Calculated properties

- anti-ReO3 Cu3N: r2SCAN meta-GGA G_VRH 41.11 GPa, Hill-averaged Young's modulus 111.5 GPa, C11 268.2 GPa, C12 59.87 GPa, C44 19.48 GPa
- orthorhombic Ag2CuSnTe4 (space group No. 40): PET-OMat-S (machine-learned potential) G_VRH 10.27 GPa, Hill-averaged Young's modulus 28.43 GPa, largest normal-mode wavenumber at the simulation cell's Brillouin-zone center 167.1 cm⁻¹, configurational energy (I-42m ordering taken as zero) 0.714 meV per atom, Poisson's ratio (Voigt–Reuss–Hill average) 0.385, polycrystalline P-wave velocity 3.034 km/s
- orthorhombic Cs2CaClI3 (space group No. 71): PET-OMat-S (machine-learned potential) G_VRH 5.68 GPa, Hill-averaged Young's modulus 14.74 GPa, Poisson's ratio (Voigt–Reuss–Hill average) 0.297, polycrystalline P-wave velocity 2.349 km/s, speed of sound (shear waves, polycrystal) 1.262 km/s, Debye temperature from elastic wave velocities 115.4 K
- MgCrFe2B4 (space group Pmmm): SevenNet-0 (machine-learned potential) G_VRH 105.3 GPa, Hill-averaged Young's modulus 285.3 GPa, Poisson's ratio (Voigt–Reuss–Hill average) 0.355, polycrystalline P-wave velocity 9.279 km/s, speed of sound (shear waves, polycrystal) 4.396 km/s, Debye temperature from elastic wave velocities 712.9 K
- orthorhombic Hf2ZrCrN4 (space group No. 47): PET-OMat-S (machine-learned potential) G_VRH 125.6 GPa, Hill-averaged Young's modulus 323.4 GPa, Poisson's ratio (Voigt–Reuss–Hill average) 0.287, polycrystalline P-wave velocity 6.391 km/s, speed of sound (shear waves, polycrystal) 3.491 km/s, Debye temperature from elastic wave velocities 518.0 K
- tetragonal NbCo4Ru5 (space group No. 123): PET-OMat-S (machine-learned potential) G_VRH 103.5 GPa, Hill-averaged Young's modulus 270.1 GPa, C11 385.9 GPa, C12 119.1 GPa, C13 184.3 GPa, C33 337.3 GPa
- antiperovskite Ba3SnO: MACE-MPA-0 (machine-learned potential) G_VRH 24.14 GPa, Hill-averaged Young's modulus 60.40 GPa, C11 73.86 GPa, C12 23.67 GPa, C44 23.53 GPa, Poisson's ratio (Voigt–Reuss–Hill average) 0.251
- monoclinic LiNaBi2Se4 (space group No. 10): r2SCAN meta-GGA G_VRH 24.17 GPa, Hill-averaged Young's modulus 60.26 GPa, Poisson's ratio (Voigt–Reuss–Hill average) 0.246, polycrystalline P-wave velocity 3.412 km/s, speed of sound (shear waves, polycrystal) 1.979 km/s
- Lu3NbO7 (space group Pnma): MACE-MPA-0+D3(BJ) (machine-learned potential) G_VRH 75.11 GPa, Hill-averaged Young's modulus 192.7 GPa, Poisson's ratio (Voigt–Reuss–Hill average) 0.283, polycrystalline P-wave velocity 5.340 km/s, speed of sound (shear waves, polycrystal) 2.940 km/s, Debye temperature from elastic wave velocities 418.4 K
- tetragonal Fe3Co4Si (space group No. 139): MACE-MPA-0 (machine-learned potential) G_VRH 101.3 GPa, Hill-averaged Young's modulus 262.0 GPa, largest normal-mode wavenumber at the simulation cell's Brillouin-zone center 321.3 cm⁻¹, configurational energy (P4/mmm ordering taken as zero) 7.325 meV per atom, Poisson's ratio (Voigt–Reuss–Hill average) 0.293, polycrystalline P-wave velocity 6.614 km/s
- Sn2TiO4 (space group P42/mbc): HSE06 hybrid DFT (remark: doubtful: the cell is unstable against strain in DFT) G_VRH 19.69 GPa, Hill-averaged Young's modulus 54.22 GPa, C11 85.62 GPa, C12 82.09 GPa, C13 35.62 GPa, C33 190.7 GPa
- trigonal Ca3Cu2Zn2P4 (space group No. 164): DFT (PBEsol) G_VRH 50.65 GPa, Hill-averaged Young's modulus 125.0 GPa, C11 178.7 GPa, C12 48.50 GPa, C13 39.99 GPa, C33 110.9 GPa
- CuAgNiSn2 (space group P3m1): MACE-MPA-0 (machine-learned potential) G_VRH 22.85 GPa, Hill-averaged Young's modulus 62.78 GPa, C11 113.6 GPa, C12 82.79 GPa, C13 54.06 GPa, C33 135.4 GPa
- CoNi2Ga3 (space group P4/mmm): SevenNet-0 (machine-learned potential) G_VRH 29.71 GPa, Hill-averaged Young's modulus 83.87 GPa, C11 167.4 GPa, C12 153.6 GPa, C13 150.4 GPa, C33 177.7 GPa
- tetragonal Mg2Cd2S2TeSe (space group No. 123): PET-MAD-S 1.6 (machine-learned potential) G_VRH 35.19 GPa, Hill-averaged Young's modulus 89.80 GPa, C11 119.0 GPa, C12 43.04 GPa, C13 40.98 GPa, C33 112.9 GPa
- face-centered cubic Au: EAM (force field) G_VRH 27.53 GPa, Hill-averaged Young's modulus 78.30 GPa, C11 186.5 GPa, C12 157.5 GPa, C44 42.21 GPa, Poisson's ratio (Voigt–Reuss–Hill average) 0.422 [experimental value: shear modulus = 28.2 GPa (polycrystal), Young's modulus = 74.5 GPa (polycrystal, cast), C11 = 186 GPa (fcc, single crystal, 298 K), C12 = 169.7 GPa (single crystal, 0 K), C44 = 42 GPa (fcc, 298 K), Poisson's ratio = 0.42 (hard drawn)]
- PdCr2Te4 (space group C2/m): PET-OMat-S (machine-learned potential) (remark: not the ground state) G_VRH 21.00 GPa, Hill-averaged Young's modulus 55.36 GPa, Poisson's ratio (Voigt–Reuss–Hill average) 0.318, polycrystalline P-wave velocity 3.321 km/s, speed of sound (shear waves, polycrystal) 1.716 km/s, Debye temperature from elastic wave velocities 198.4 K
- triclinic C6H8Br4Hg2N2 (space group No. 2): PET-MAD-S 1.6+D3(BJ) (machine-learned potential) G_VRH 5.36 GPa, Hill-averaged Young's modulus 14.00 GPa, Poisson's ratio (Voigt–Reuss–Hill average) 0.306
- hexagonal IrSb (space group No. 186): PET-MAD-S 1.6 (machine-learned potential) G_VRH 4.54 GPa, Hill-averaged Young's modulus 13.39 GPa, total energy with respect to the P63/mmc structure 442.5 meV per atom, Poisson's ratio (Voigt–Reuss–Hill average) 0.475, polycrystalline P-wave velocity 3.058 km/s, speed of sound (shear waves, polycrystal) 0.662 km/s
- Mg2HgMnTe4 (space group P3m1): SevenNet-0 (machine-learned potential) (remark: not the ground state) G_VRH 10.07 GPa, Hill-averaged Young's modulus 27.63 GPa, C11 50.71 GPa, C12 31.62 GPa, C13 26.94 GPa, C33 51.28 GPa
- trigonal GaAl3N2P2 (space group No. 156): MACE-MPA-0 (machine-learned potential) G_VRH 43.27 GPa, Hill-averaged Young's modulus 113.3 GPa, C11 146.4 GPa, C12 65.73 GPa, C13 66.80 GPa, C33 209.9 GPa
- Ag10Au2AlIn3 (space group Pmmm): MACE-MPA-0 (machine-learned potential) G_VRH 19.33 GPa, Hill-averaged Young's modulus 53.65 GPa, Poisson's ratio (Voigt–Reuss–Hill average) 0.388, polycrystalline P-wave velocity 3.195 km/s, speed of sound (shear waves, polycrystal) 1.368 km/s, Debye temperature from elastic wave velocities 173.9 K
- tetragonal ordered Mg0.4Cd0.6S (space group No. 119), on the lattice of Mg2Cd3Se5: DFT (PBEsol) G_VRH 19.76 GPa, Hill-averaged Young's modulus 48.87 GPa, C11 62.10 GPa, C12 9.19 GPa, C13 22.28 GPa
- Cd5BeS5Te (space group P3m1): MACE-MPA-0 (machine-learned potential) G_VRH 11.11 GPa, Hill-averaged Young's modulus 31.03 GPa, C11 57.82 GPa, C12 44.10 GPa, C13 38.18 GPa, C33 98.16 GPa
- trigonal P2Te3 (space group No. 164), on the lattice of As2Te3: rev-vdW-DF2 (remark: doubtful: it relaxed to a cell whose proportions differ from the given one's by over 8%) G_VRH 11.96 GPa, Hill-averaged Young's modulus 27.96 GPa, Poisson's ratio (Voigt–Reuss–Hill average) 0.169
- tetragonal Ag6PNbS8 (space group No. 115): MACE-MPA-0 (machine-learned potential) G_VRH 5.95 GPa, Hill-averaged Young's modulus 16.29 GPa, C11 29.64 GPa, C12 22.67 GPa, C13 10.55 GPa, C33 40.47 GPa
- rhombohedral Hg2BiSbO6 (space group No. 148): PET-OMat-S (machine-learned potential) G_VRH 47.68 GPa, Hill-averaged Young's modulus 126.3 GPa, C11 231.0 GPa, C12 119.0 GPa, C13 92.60 GPa, C33 112.8 GPa
- orthorhombic La2FeSn (space group No. 62): MACE-MPA-0 (machine-learned potential) (remark: doubtful: it relaxed to a cell whose proportions differ from the given one's by over 8%) G_VRH 20.14 GPa, Hill-averaged Young's modulus 51.95 GPa, Poisson's ratio (Voigt–Reuss–Hill average) 0.290, polycrystalline P-wave velocity 3.213 km/s, speed of sound (shear waves, polycrystal) 1.747 km/s, Debye temperature from elastic wave velocities 190.1 K
- tetragonal BiAgSe2 (space group No. 113): PET-OMat-S+D3(BJ) (machine-learned potential) G_VRH 18.41 GPa, Hill-averaged Young's modulus 48.31 GPa, C11 64.88 GPa, C12 44.37 GPa, C13 31.72 GPa, C33 49.64 GPa
- Fe3PtPdNi7 (space group Fmmm), Fmmm order with 100% unlike pairs: EAM (force field) G_VRH 59.98 GPa, Hill-averaged Young's modulus 160.8 GPa, largest normal-mode wavenumber at the simulation cell's Brillouin-zone center 304.4 cm⁻¹, configurational energy (Pmm2 ordering taken as zero) 5.436 meV per atom, Poisson's ratio (Voigt–Reuss–Hill average) 0.341, polycrystalline P-wave velocity 4.863 km/s
- tetragonal Ti2Fe2Rh2SiAl (space group No. 115): PET-OMat-S (machine-learned potential) G_VRH 91.37 GPa, Hill-averaged Young's modulus 239.2 GPa, C11 338.7 GPa, C12 125.9 GPa, C13 161.3 GPa, C33 300.3 GPa
- Sc4AsTe4 (space group C2/m): PET-OMAD-S (machine-learned potential) G_VRH 36.20 GPa, Hill-averaged Young's modulus 87.97 GPa, Poisson's ratio (Voigt–Reuss–Hill average) 0.215, polycrystalline P-wave velocity 4.232 km/s, speed of sound (shear waves, polycrystal) 2.550 km/s, Debye temperature from elastic wave velocities 285.8 K